Task: estimate the DD-r²SCANH result for CaMg2N2 (P-3m1).
Answer: theoretical E_gap 4.01 eV
When it is measured, the band gap is 3.2 eV (trigonal P-3m1, powder, 300 K, diffuse reflectance).